First-principles data

ordered AlP0.5Sb0.5 in R3m, #160 was studied in DFT-PBEsol, where its average volume per atom equals 25 Å³/atom.
Within DFT-PBEsol, Fe2SSe in P21/m (-3% uniaxial strain along [100]) is found to have a magnetization M of 0.0 μ_B/atom.
Within DFT-PBE, A-lanthanum(III) oxide (+2% uniaxial strain along [1-100]) is found to have an average volume per atom of 17 Å³/atom. When unstrained La2O3 (Ia-3) is measured, the volume is 18.62 Å³/atom (diffraction).
Al3B3N8Sc2 in Pm, #6 was studied in DFT-HSE06, where its calculated minimum direct band gap equals 3.556 eV.
Within DFT (LDA), Mn2Ti Laves phase is found to have an average volume per atom of 12 Å³/atom. Measurements on it find a volume of 13.27 Å³/atom (diffraction).
Within DFT (LDA), a 2D slab of ordered ZrS1.25Se0.75 (+3.2% biaxial strain in its plane) is found to have a hole conductivity effective mass (directional harmonic mean) of 0.219 m_0.
Within DFT-PBEsol, FeNi3 in R-3m, #166 (at 3 GPa) is found to have an average volume per atom of 10 Å³/atom. As measured, FeNi3 (Pm-3m) at ambient pressure has a volume of 11.14 Å³/atom (diffraction).
Within DFT-PBE, SnSe (tin(II) selenide) in Fm-3m, #225 (on the lattice of GeSe) is found to have a bulk modulus B of 109 GPa. In the lab, unstrained SnSe (alpha-SnSe, GeS type, orthorhombic Pnma) shows a bulk modulus of 31.1 GPa (synchrotron powder XRD in DAC).
AlS3Y in Pm-3m, #221 (at 2.5 GPa) was studied in DFT-PBEsol, where its average volume per atom equals 19 Å³/atom.
Within DFT-PBE, ordered Cd0.5Zn0.5Te in P3m1, #156 is found to have a formation enthalpy of -0.4 eV/atom.
As6In7P in R3, #146 (-1.5% biaxial strain in the (11-20) plane) was studied in WC, where its calculated VBM–CBM gap equals 0.0 eV.
Co6F11O in Amm2, #38 was studied in PBE+U, where its formation enthalpy equals -2.3 eV/atom.